Computed values

| formula | symmetry | case | theory | remark | magnetic moment [Bohr magnetons per atom] | experiment |
|---|---|---|---|---|---|---|
| NbHf4CrN6 | P-3m1 | - | LDA | - | 0.15 | - |
| ZnCoO2 | R-3m | starting from the R-3m structure | PBEsol | - | 0.75 | - |
| CoLiF4 | I41/amd | - | r2SCAN | - | 0.67 | - |
| FeY2BaO5 | Immm | - | PBEsol | - | 0.35 | - |
| BaPbFeBiO6 | F-43m | - | rVV10+U | - | 0.34 | - |
| Sn2FeMn5 | Amm2 | under 15 GPa pressure | AM05 | - | 1.15 | - |
| SnPt2Re2Sb | R3m | constrained to the Mn2Pt2SnSb lattice | PBEsol | - | 0.26 | - |
| K3YMn2O6 | Pnnm | - | r2SCAN | - | 0.00 | - |
| HfTi2MnO6 | R3 | - | LDA | doubtful | 0.30 | - |
| Al3Ag2Co | P3m1 | ferromagnetic (0001) planes stacked antiferromagnetically | BLYP | - | 0.00 | - |
| Al3Co4Si | R3 | ε_biax = +0.8% in the (0001) plane | PBEsol | - | 0.00 | - |
| V3NbO8 | P2/m | - | PBEsol | - | 0.33 | - |
| TiBe3 | R-3m | uniaxial [11-20] strain of +2.4%, laterally clamped | r2SCAN | - | 0.23 | - |
| SnGaMn6C2 | P4/mmm | - | rSCAN | - | 1.63 | - |
| Sb2TaMoO8 | I-4 | - | AM05 | - | 0.08 | - |
| Ni2CoFe2 | R-3m | - | PBE | - | 1.57 | - |
| VTiP2 | Imm2 | +2.4% biaxial strain in (010), no Poisson relaxation | LDA | doubtful: the smearing may have much effect on the result | 0.00 | - |
| WMn6Sr4O16 | I-4m2 | - | r2SCAN | - | 0.89 | - |
| NiNbSi2 | I-4m2 | constrained to the NbNiAl2 lattice | PBE | - | 0.00 | - |
| nickel bromide | P-3m1 | starting from the C2/m structure | r2SCAN | - | 0.67 | - |
| iron pyroborate | P-1 | - | PBE+U | - | 0.44 | - |
| Fe2LaSrO6 | P4/mmm | - | optB88-vdW | - | 0.63 | - |
| FeLi2O3 | Cmc21 | - | PBEsol0 | - | 0.00 | - |
| double perovskite WCoBa2O6 | - | - | r2SCAN | - | 0.30 | saturation moment per atom 0.21 μB (in a saturating field, 1.6 K, pulsed-field magnetization) |